crystal, space group, case, functional, remark, work function [eV], observed
intermetallic MgIrZn, -, "film with its surfaces parallel to the (110) planes, thickness of about 9 Å, with substitution of the outermost Mg by In", HISS+SOC, -, 4.68, -
intermetallic RhPt2Bi4, -, "film with its surfaces parallel to the (001) planes, ~12 Å thick, indexed on the ordered crystal's axes, outermost Bi replaced by Sn", DFT-PBEsol, -, 4.38, -
intermetallic VSn, P6/mmm, "(10-11) surface plane, film thickness 7.6 Å", HISS, -, 4.38, -
ZrCuGa, F-43m, "(110) surface, 6.3 Å film", r2SCAN+rVV10, -, 4.15, -
KAgF3, Pnma, "(100) surface, 6.2 Å film", r2SCAN+rVV10, -, 6.34, -
Mg4LaIr2, P42/mnm, "(100) surface, 8.4 Å film", DFT-r2SCAN, -, 3.67, -
Pd8SbTe2, -, "film with its surfaces parallel to the (100) planes, ~7 Å thick, indexed on the ordered crystal's axes, outermost Te replaced by Se", DFT-PBEsol, -, 4.71, -
YPdGe2, Cmcm, "(001) surface, 4.3 Å film", DFT-PBEsol, -, 4.35, -
intermetallic Sr6Pt2Au, P-31m, "(11-20) surface plane, film thickness 11.1 Å", DFT-HSE06, -, 2.61, -
intermetallic Ti5Pd, P4/mmm, "(110) surface plane, film thickness 4.1 Å", DFT-r2SCAN, -, 3.96, -
rutile MoO2, P42/mnm, "(110) surface, 13.9 Å film", SCAN+rVV10, -, 5.71, "MoO2 (monoclinic distorted rutile, P21/c): work function = 5.15 eV (VLEED)"
V3W6Cr2, C2/m, "(110) surface, 4.2 Å film", r2SCAN+rVV10, -, 4.70, -
intermetallic Ti3Bi, I4/mcm, "(100) surface plane, film thickness 10.7 Å", DFT-PBEsol, -, 4.10, -
intermetallic SnAu, Pm-3m, "(110) surface plane, film thickness 12.3 Å", PBEsol+D3(BJ), -, 4.32, -
intermetallic Pd2AgSn, Fm-3m, "(110) surface plane, film thickness 6.8 Å", DFT-PBEsol, -, 4.74, -
intermetallic CrIr2, -, "film with its surfaces parallel to the (001) planes, film thickness ca. 8 Å, {0001} surface in the underlying hexagonal setting, Co substitution at the outermost Ir positions", DFT-PBEsol, doubtful, 4.73, -